Computed values

WC gives P substituting for C in C (Fd-3m) (1 in 32) a calculated widest gap in the density of states around EF of 3.587 eV and a calculated energy of the lowest unoccupied state relative to the highest occupied state of 0.000 eV. Experimentally, undoped C (diamond, Fd-3m) has a band gap of 5.4 eV (0 K).

rev-vdW-DF2 gives neutral Ge on the Te site (Ge_Te) (3-fold site) in SnGe₃Se₂Te₂ (R3m) (cell size N_atoms = 32) a calculated widest gap in the density of states around EF of 0.300 eV and a calculated energy of the lowest unoccupied state relative to the highest occupied state of 0.000 eV.

revPBE gives a neutral Li vacancy defect (Vac_Li) in lithium strontium titanium hydride (LiSrTiH₆) (F4̄3m) (cell size N_atoms = 36) a calculated widest gap in the density of states around EF of 1.447 eV and a calculated energy of the lowest unoccupied state relative to the highest occupied state of 0.000 eV.

GGA-PBE predicts that neutral Li on the W site (Li_W) in lithium zirconium tungsten oxide (Li₂ZrWO₆) (R3) (cell size N_atoms = 40) has a calculated widest gap in the density of states around EF of 2.428 eV and a calculated energy of the lowest unoccupied state relative to the highest occupied state of 0.000 eV.

PBE0@PBE gives In incorporated on the Ga sublattice (In_Ga) in gallium aluminum nitride (GaAl₂N₃) (Cmc2₁) (1 out of 4) (remark: doubtful) a calculated widest gap in the density of states around EF of 4.486 eV. When GaAl2N3 (alloy, P63mc) is measured, the band gap is 4.87 eV (film, optical transmittance and reflectance).

HSE gives CdZnO2 (Pmn21) a calculated widest gap in the density of states around EF of 1.620 eV and a calculated energy of the lowest unoccupied state relative to the highest occupied state of 1.620 eV.

GGA-PBE predicts that Bi incorporated on the Ge sublattice (Bi_Ge) (site 1 of 2) in Ge₃SiO₈ (C2/m) (1 out of 9) has a calculated widest gap in the density of states around EF of 0.836 eV and a calculated energy of the lowest unoccupied state relative to the highest occupied state of 0.000 eV.

GGA-PBEsol gives Cu substituting for Zn in ScZnAlO4 (R3m) (under -3% of biaxial strain in the (0001) plane (on the ordered crystal's own axes), 1 in 4) a calculated widest gap in the density of states around EF of 2.267 eV and a calculated energy of the lowest unoccupied state relative to the highest occupied state of 0.000 eV.

mBJ gives strontium tin oxide (Sr₃Sn₂O₇) (Cmcm) a calculated widest gap in the density of states around EF of 3.770 eV and a calculated energy of the lowest unoccupied state relative to the highest occupied state of 3.770 eV.

GGA-PBE predicts that Mg incorporated on the Ag sublattice (Mg_Ag) in Ag₂KPS₄ (I4̄2m) (Mg doping level: 25%) has a calculated widest gap in the density of states around EF of 1.210 eV and a calculated energy of the lowest unoccupied state relative to the highest occupied state of 0.000 eV. Measurements on undoped Ag2KPS4 (I-42m) find a band gap of 2.92 eV (powder, optical absorption edge).

HSE06@PBE gives barium platinum sulfide (BaPt₂S₃) (P4₁2₁2) a calculated widest gap in the density of states around EF of 1.937 eV and a calculated energy of the lowest unoccupied state relative to the highest occupied state of 1.937 eV.

GGA-PBEsol predicts that VCoSi (I-4m2) (under -1% of biaxial strain in the (001) plane (on the ordered crystal's own axes)) has a calculated widest gap in the density of states around EF of 0.483 eV and a calculated energy of the lowest unoccupied state relative to the highest occupied state of 0.483 eV.

PBE+D3 predicts that neutral Si on the C site (Si_C) (next to 2 C and 2 Si) in C₃Si (P4̄m2) (32-atom simulation cell, +1% equibiaxial strain parallel to (001)) has a calculated widest gap in the density of states around EF of 0.782 eV and a calculated energy of the lowest unoccupied state relative to the highest occupied state of 0.782 eV.

GGA-PBE predicts that a neutral Al interstitial (Alᵢ) in indium yttrium aluminum nitride (InYAl₂N₄) (P3m1) (cell size N_atoms = 32) has a calculated widest gap in the density of states around EF of 0.876 eV and a calculated energy of the lowest unoccupied state relative to the highest occupied state of 0.000 eV.

GGA-PBEsol gives a neutral Al vacancy defect (Vac_Al) (site 1 of 2) in gallium aluminum arsenide (Ga₂AlAs₃) (P1) (cell size N_atoms = 24) a calculated widest gap in the density of states around EF of 0.484 eV and a calculated energy of the lowest unoccupied state relative to the highest occupied state of 0.000 eV.

LDA predicts that sodium lithium sulfide (NaLiS₂) (P3m1) has a calculated widest gap in the density of states around EF of 0.829 eV and a calculated energy of the lowest unoccupied state relative to the highest occupied state of 0.829 eV.

GGA-PBE gives N incorporated on the O sublattice (N_O) (site 3 of 4) in magnesium zinc oxide (Mg₆ZnO₇) (R3̄m) (N doping level: 4.76%) a calculated widest gap in the density of states around EF of 2.564 eV and a calculated energy of the lowest unoccupied state relative to the highest occupied state of 0.000 eV.

r²SCAN predicts that a neutral Al-on-P antisite in AlPO4 (I-4) (under -1.5% of biaxial strain in the (001) plane, 48-atom cell) has a calculated widest gap in the density of states around EF of 5.313 eV and a calculated energy of the lowest unoccupied state relative to the highest occupied state of 1.063 eV. Measurements on undoped AlPO4 (phase not stated) find an optical gap of 8.1 eV.

HSE predicts that F incorporated on the O sublattice (F_O) (site 1 of 2) in SnSiO₄ (C222₁) (1 out of 16) (remark: doubtful) has a calculated widest gap in the density of states around EF of 1.855 eV.

PBE0 predicts that Bi incorporated on the Sc sublattice (Bi_Sc) in ScGe₂SbTe₅ (P3m1) (1 out of 4) has a calculated widest gap in the density of states around EF of 1.437 eV and a calculated energy of the lowest unoccupied state relative to the highest occupied state of 1.437 eV.

PBE+D3(BJ) gives Rb substituting for K in rock-salt KCl (Fm-3m) (1 in 16) a calculated widest gap in the density of states around EF of 5.136 eV and a calculated energy of the lowest unoccupied state relative to the highest occupied state of 5.136 eV. In the lab, undoped KCl (Fm-3m) shows a band gap of 8.7 eV.

GGA-PBE gives Ta incorporated on the Ti sublattice (Ta_Ti) in BaSrTi₂O₆ (BST50) (Amm2) (1 out of 6) a calculated widest gap in the density of states around EF of 1.979 eV and a calculated energy of the lowest unoccupied state relative to the highest occupied state of 0.000 eV. In experiments on Ba0.5Sr0.5TiO3 (alloy, Pm-3m), the optical gap is 3.2 eV (film, spin-coated at 8000 rpm on Si(100), annealed 850 C, reflectance Tauc plot).

HSE06@PBE predicts that a neutral O interstitial in Zr2SiGeO8 (I-4) (24-atom cell) has a calculated widest gap in the density of states around EF of 5.978 eV and a calculated energy of the lowest unoccupied state relative to the highest occupied state of 5.978 eV.

LDA+U predicts that Cr substituting for Ni in H2NiO2 (P-3m1) (1 in 9) (remark: doubtful: the moment doesn't fit the electron count, so bands are partly filled on this k-mesh) has a calculated widest gap in the density of states around EF of 2.587 eV and a calculated energy of the lowest unoccupied state relative to the highest occupied state of 0.000 eV. In the lab, H2NiO2 (P-3m1) shows an optical gap of 3.7 eV (approximate, p-type, discharged electrode material, optical absorption).

GGA-PBEsol predicts that a neutral Zn vacancy defect (Vac_Zn) in mercury zinc telluride (HgZnTe₂) (P4̄m2) (cell size N_atoms = 32) has a calculated widest gap in the density of states around EF of 0.203 eV and a calculated energy of the lowest unoccupied state relative to the highest occupied state of 0.000 eV.

HSE06@PBE gives Hf2SnGeO8 (Cmmm) a calculated widest gap in the density of states around EF of 3.815 eV and a calculated energy of the lowest unoccupied state relative to the highest occupied state of 3.815 eV.

LDA gives a neutral Si vacancy defect (Vac_Si) in ScYSi₂O₇ (C2) (cell size N_atoms = 33) a calculated widest gap in the density of states around EF of 3.747 eV and a calculated energy of the lowest unoccupied state relative to the highest occupied state of 0.000 eV.

PBE+D3(BJ) gives C incorporated on the N sublattice (C_N) (site 4 of 4) in Ge₂SiN₄ (R3m) (C doping level: 12.5%) (remark: doubtful) a calculated widest gap in the density of states around EF of 1.271 eV.

HSE predicts that Zn incorporated on the Cu sublattice (Zn_Cu) in cesium gold copper oxide (Cs₂AuCuO₂) (C2/m) (1 out of 6) has a calculated widest gap in the density of states around EF of 1.684 eV, a calculated energy of the lowest unoccupied state relative to the highest occupied state of 0.125 eV and a maximum atom-resolved spin moment of 0.066 μB.

vdW-DF-C09 gives a free-standing 2D crystal of indium gallium selenide (InGaSe₂) a calculated widest gap in the density of states around EF of 1.744 eV and a calculated energy of the lowest unoccupied state relative to the highest occupied state of 1.744 eV.

HSE gives Sc3Al2N5 (C2/m) a calculated widest gap in the density of states around EF of 1.538 eV and a calculated energy of the lowest unoccupied state relative to the highest occupied state of 1.538 eV.

PBEsol0 gives a neutral In vacancy defect (Vac_In) (site 3 of 4) in indium gallium nitride (In₂GaN₃) (P3m1) (cell size N_atoms = 36) a calculated widest gap in the density of states around EF of 1.358 eV, a calculated energy of the lowest unoccupied state relative to the highest occupied state of 1.358 eV, a M_tot per cell of 3 μB and a maximum atom-resolved spin moment of 0.543 μB.